DFT results

compound; space group; method; remark; theoretical E_g [eV]; measured
tetragonal MgCdTe₂; I4̄2d, No. 122; HSE06+D3; -; 2.59; -
monoclinic CuZnAl₂GeSi₂BN₈; P2, No. 3; HSE06; -; 3.65; -
hexagonal K₆OS₂; P6̄2m, No. 189; HSE06; -; 3.06; -
Li3InN2; Ia-3; G0W0 with spin-orbit coupling; -; 2.55; -
cubic RbZn₁₃; Fm3̄c, No. 226; r2SCAN; -; 0.00; -
trigonal KNbTe₂; P31m, No. 157; HSE06; -; 1.04; -
Sr5Mg21Ge15; P4/m; r2SCAN; -; 0.00; -
tetragonal SmRu₂Si₂; I4/mmm, No. 139; r2SCAN; 4f levels left out; 0.00; -
wolframite-type scandium niobate; -; HSE06; -; 5.13; band gap = 4.8 eV (monoclinic wolframite-type, powder, UV-vis diffuse reflectance)
hexagonal Tc₆Ni₃Pd₅; P6̄, No. 174; r2SCAN; -; 0.00; -
triclinic V₂WS₄; P1̄, No. 2; HSE06; -; 0.00; -
langbeinite-type Rb₂Mg₂W₃O₁₂; -; r2SCAN; -; 5.06; -
orthorhombic VSbO₂F₆; Amm2, No. 38; HSE06; -; 4.79; -
monoclinic Li₃Mg₂Be₂Al₃S₁₀; P2₁, No. 4; GW (G0W0 from r2SCAN); -; 6.08; -
hexagonal Hf₂Zr₂TiC₃N₂; P6̄m2, No. 187; r2SCAN; -; 0.00; -
Li4BaCa2Si2N6; C2/m; r2SCAN; -; 2.37; -
monoclinic Zn₂Al₂Se₅; C2, No. 5; HSEsol; -; 2.97; -
orthorhombic Mo₃NiPt₂; Cmmm, No. 65; r2SCAN; -; 0.00; -
orthorhombic LiAlMo₂N₄; Pnnm, No. 58; HSE06; -; 1.23; -
cubic Ba₄Al₆O₁₂Te; I4̄3m, No. 217; HSE06; -; 3.73; -
BaY2Hf3Te3; I4/mmm; r2SCAN; -; 0.00; -
rhombohedral PbMgSe₂; R3̄m, No. 166; HSE06; -; 0.93; -
monoclinic MgBeSiB₅; P2₁/c, No. 14; r2SCAN; -; 1.29; -
rhombohedral Mg₃Cd₃Zn₂S₈; R3m, No. 160; HSE06; -; 3.02; -